{"formula": "zinc-blende GaAs", "sg": "F-43m", "xc": "GGA-PBEsol", "bulk modulus B_0 [GPa]": 66, "experimental value": "bulk modulus 75.4 GPa (zincblende)"}
{"formula": "MoSeS", "sg": "C2/m, no. 12", "case": "2D sheet, 2 layers thick", "xc": "r²SCAN+rVV10", "computed min. direct gap [eV]": 1.654}
{"formula": "Tl₂CrMnCl₆", "sg": "P4/mmm, no. 123", "case": "O dopant on a Cl site (next to 2 Cr), x_O = 16.7%", "xc": "GGA-PBEsol", "N(E) within ~0.4 eV of E_F [states/eV per atom]": 0.259, "spin polarization ratio near the Fermi energy [%]": 85.96, "total spin moment m_s of the cell [Bohr magnetons]": 7.997, "maximum site-projected spin moment [Bohr magnetons]": 3.963}
{"formula": "ordered Sn₀.₂Si₀.₈C", "sg": "R3m, no. 160", "case": "In dopant on a Si site (site 3 of 4), 1-in-16 replacement", "xc": "r²SCAN+rVV10", "remark": "doubtful: the moment doesn't fit the electron count, so bands are partly filled on this k-mesh", "total spin moment m_s of the cell [Bohr magnetons]": 0.556, "maximum site-projected spin moment [Bohr magnetons]": 0.082}
{"formula": "Cs2Rb2Cl3Br", "sg": "Pmm2", "case": "neutral Rb interstitial, under +0.8% of biaxial strain in the (100) plane ({110} on the underlying tetragonal axes), 32-atom cell, from the pure elements", "xc": "PBE+D3", "remark": "doubtful: it includes the strain energy of another functional's geometry", "ΔE_f [eV]": 2.79}
{"formula": "ordered In₀.₅Ga₀.₅S₀.₅Se₀.₅", "sg": "P3m1, no. 156", "case": "2D sheet, 2 layers thick", "xc": "PBE+D3(BJ)", "cleavage energy [J/m2]": 0.30}
{"formula": "zincblende HgTe", "xc": "LDA", "longitudinal wave speed c_L in a polycrystal [km s⁻¹]": 2.865, "shear sound speed (polycrystalline) [km s⁻¹]": 1.346, "Debye temperature from elastic wave velocities [K]": 139.3, "experimental value": "longitudinal speed of sound 2.76 km/s (298 K), Debye temperature 141.5 K"}
{"formula": "HfTiO4", "sg": "P21212", "case": "(010) surface, 5.1 Å film", "xc": "GGA-PBEsol", "surface energy per unit area [J/m2]": 1.20}
{"formula": "CoIrGa₆", "sg": "Pmn2₁, no. 31", "xc": "GGA-PBEsol", "average bond length from Co to its 8 closest atoms [Å]": 2.408}
{"formula": "A-type Gd₂O₃", "xc": "GGA-PBEsol", "computed E_gap [eV]": 3.00, "experimental value": "Gd2O3 (Ia-3): band gap 5.3 eV (approximate)"}
{"formula": "K₂AuAs", "sg": "Cmcm, no. 63", "xc": "PET-OMAD-S+D3(BJ) (machine-learned potential)", "Debye temperature from elastic wave velocities [K]": 183.6}
{"formula": "SnSSe", "sg": "P2₁/m, no. 11", "case": "2D sheet, 2 layers thick", "xc": "PBE+D3(BJ)", "computed min. direct gap [eV]": 0.978}
{"formula": "RbKS₃", "sg": "Cmc2₁, no. 36", "xc": "revTPSS", "V/N [Å³/atom]": 29.3}
{"formula": "SnSi", "sg": "Cmc21", "xc": "PET-MAD-S 1.6 (machine-learned potential)", "Γ-point frequency of the computational cell's topmost phonon branch [1/cm]": 339.9, "ΔE_mix vs. P63/mmc Si and P63/mmc Sn [meV per atom]": 159.1}
{"formula": "ordered SnSe₀.₅S₀.₅", "sg": "P4/mmm, no. 123", "xc": "LDA", "remark": "doubtful: the cell and its end members may not have kept one structure", "SnSe–SnS mixing energy (Fm3̄m endmembers as reference) [meV per atom]": 14.04}
{"formula": "Sb2SeTe2", "sg": "R3m", "case": "sheet, 1 layer", "xc": "PBE+D3(BJ)", "remark": "doubtful", "ionization energy [eV]": 5.42}
{"formula": "ordered In₀.₅Ga₀.₅Al₂ScO₆", "sg": "P1̄, no. 2", "xc": "r²SCAN", "ΔE_f [eV/atom]": -2.89}
{"formula": "ordered Ge₀.₇₅Sn₀.₂₅", "sg": "P3m1, no. 156", "case": "(112̄0) surface plane, 6.2 Å film with H-terminated surfaces", "xc": "GGA-PBEsol", "surface formation energy with respect to the bulk and H₂ molecules [J/m2]": 0.327}
{"formula": "MgO", "sg": "Fm3̄m, no. 225", "case": "(110) surface plane, slab thickness = 14.9 Å", "xc": "PBE0@PBE", "electron affinity [eV]": 1.88, "experimental value": "MgO (Fm-3m): electron affinity 0.85 eV"}
{"formula": "ordered PtPdTe₃.₅S₀.₅", "sg": "Pm, no. 6", "case": "middle impurity pair", "xc": "GGA-PBEsol", "N(E) within ~0.4 eV of E_F [states/eV per atom]": 0.436, "pair interaction energy E_int (negative values indicate attraction) [eV]": -0.006}
{"formula": "NaBaInGa2P4", "sg": "P-42m", "xc": "PET-MAD-S 1.6 (machine-learned potential)", "remark": "doubtful: the cell and its end members may not have kept one structure", "NaBaIn₃P₄–NaBaGa₃P₄ mixing energy (P4̄3m endmembers as reference) [meV per atom]": -15.23}
{"formula": "Ni₃Al₅", "sg": "C2/m, no. 12", "case": "neutral missing Ni atom (site 1 of 2), Al-rich limit, 32-atom supercell", "xc": "r²SCAN", "remark": "doubtful: it includes the strain energy of another functional's geometry", "ΔE_f [eV]": 1.09}
{"formula": "antifluorite Li₂O", "case": "(111) surface plane, slab thickness = 15.9 Å", "xc": "GGA-PBEsol", "computed min. direct gap [eV]": 3.070}
{"formula": "YMn₆Sn₆", "sg": "P6/mmm, no. 191", "xc": "TPSS", "N(E) within ~0.4 eV of E_F [states/eV per atom]": 0.534, "spin polarization ratio near the Fermi energy [%]": -20.74, "maximum site-projected spin moment [Bohr magnetons]": 2.347, "experimental value": "ordered moment 1.95 μB (single crystal, for Mn, 1.5 K, single-crystal neutron diffraction)"}